Computed values

monoclinic K2Se5 (potassium pentaselenide) in C2/m, (110) surface plane, 12.3 Å film by HSE12s (remark: doubtful: it includes the strain energy of another functional's geometry) => surface energy per unit area 0.10 J m-2
trigonal Zr6CoSe2 (zirconium cobalt selenide) in P31m by r²SCAN => DOS within ~0.4 eV of EF 0.660 states/eV per atom
trigonal SnPt3S4Se4 in P-3m1, neutral tin-on-sulfur antisite defect (site 1 of 2), 36-atom cell by HSE06+D3(BJ) => calculated widest band gap in the vicinity of the Fermi level 0.322 eV, calculated HOMO-LUMO gap 0.000 eV
trigonal In3Ga5Se6S2 in P3m1, neutral lithium interstitial, 48-atom cell, from the pure elements by r²SCAN+rVV10 (remark: doubtful: it includes the strain energy of another functional's geometry) => ΔEf -0.42 eV
cubic Ta4SiSe8 in F-43m by r²SCAN => length of lattice vector a 10.40 Å
monoclinic ZrTiN (zirconium titanium nitride) in C2/m, (001) surface plane, 4.9 Å film by PET-OMat-S (machine-learned potential) => surface energy per unit area 1.60 J m-2
BiTeCl in P63mc, sheet, 2 layers by LDA (remark: doubtful) => EA 4.26 eV
La2MnNiO6 in P21/c by PBEsol+DMFT => calculated bandgap 2.60 eV; vs expt.: band gap = 1.4 eV
monoclinic TiMoGe4 (titanium molybdenum germanide) in C2/m, neutral molybdenum-site vacancy, 36-atom cell by optB86b-vdW => DOS within ~0.4 eV of EF 0.503 states/eV per atom
tetragonal Hf2Ge (hafnium germanide) in I4/mcm, silicon atom occupying a germanium lattice site, 1 in 8 by PBEsol => ΔE_sub -0.23 eV
trigonal intermetallic Ni2In3 in P-3m1, antimony atom occupying a nickel lattice site, 1 in 12 by r²SCAN => length of lattice vector a 4.462 Å, unit-cell edge length c 5.344 Å, mean distance between the dopant and its 11 nearest neighbours 2.915 Å, change in average atomic volume 4.743 %
tetragonal Y4CSn2 in I4/mmm, neutral tin-site vacancy, 35-atom cell, from the pure elements by MACE-MPA-0 (machine-learned potential) => ΔEf 3.02 eV
Mo3Al2C in P4132, P substituting for C, 1 in 4 by r²SCAN => length of lattice vector a 6.945 Å, mean distance between the dopant and its 6 nearest neighbours 2.360 Å, change in average atomic volume 4.109 %
hexagonal intermetallic Mg3Ag3Sn in P6_3/m by r²SCAN => DOS within ~0.4 eV of EF 0.262 states/eV per atom
LiSnBr3 in P21/m, (010) surface, 4.3 Å film by MS-PBEl (remark: doubtful: it includes the strain energy of another functional's geometry) => surface energy per unit area 0.04 J m-2
Cu2GeSSe2 in Cmc21 by PBEsol => lowest ω_opt(Γ) (< 0 if imaginary) 50.19 cm^-1